Calculated properties

[PET-OMAD-S (machine-learned potential)] ScZr2C3 (I4/mmm, No. 139), (001) surface, t_film = 13.8 Å: surface energy per unit area = 1.69 J/m^2
[PET-OMat-S (machine-learned potential)] In2GaAlO6 (R3), neutral Li interstitial, 40-atom cell, from the pure elements: ΔEf = 0.10 eV
[r2SCAN+rVV10] marcasite-type osmium diphosphide, neutral hydrogen at an interstitial site, 24-site supercell: calculated largest energy gap near the Fermi level = 0.911 eV, calculated E_gap (HOMO-LUMO) = 0.000 eV [experimental value: OsP2 (Pnnm): optical gap = 1.2 eV (at 300 K, by optical reflectance, on a polycrystal)]
[DFT-PBE] BaTaNb2O6 (Amm2, No. 38), neutral niobium interstitial, 30-atom cell, μi = μi(pure element) (remark: doubtful: it includes the strain energy of another functional's geometry): ΔEf = 3.05 eV
[DFT-PBE] CsTlBr3 (Pm-3m, No. 221): cell length a = 5.867 Å, calculated density = 4.745 g/cm3, mean NN distance = 3.176 Å, mean bond length at the Br site for 2-fold coordination = 2.933 Å
[DFT-PBE] rutile tungsten dioxide (P4_2/mnm, No. 136): density of states within about 0.2 eV of the Fermi energy = 0.245 states/eV per atom
[DFT-r2SCAN] ordered AlAs0.875Sb0.125 (Pm, No. 6), neutral hydrogen at an interstitial site, 32-site supercell (remark: doubtful): M_tot per cell = 0.331 μ_B, largest single-site spin moment (m_max) = 0.043 μ_B
[HSE06+D3(BJ)] In2GaAl2P5 (R3m, No. 160), (11-20) surface, t_film = 6.0 Å: EA = 4.61 eV
[DFT-PBE] LiBi (P4/mmm), (110) surface, 7.1 Å film (remark: doubtful: it includes the strain energy of another functional's geometry): surface energy per unit area = 0.36 J/m^2
[r2SCAN+D4] ordered Mg0.2Zn0.8O (C2/m, No. 12), (100) surface, t_film = 13.0 Å: ionization potential = 4.84 eV
[PET-OMat-S (machine-learned potential)] BaSn (Cmcm): average volume per atom = 40.8 Å³/atom [experimental value: volume = 38.53 Å³/atom (diffraction)]
[LAK] Al3PAs2 (P3m1, No. 156), neutral aluminum vacancy defect (next to 4 As), 24-site supercell: calculated largest energy gap near the Fermi level = 1.579 eV, calculated E_gap (HOMO-LUMO) = 0.000 eV